How well do first-principles methods describe SrCu(SeO3)2 (C2/c)?

Volume: calculated: r2SCAN+U 15.34 Å³/atom; r²SCAN 15.33 Å³/atom | measured: 15.26 Å³/atom (diffraction)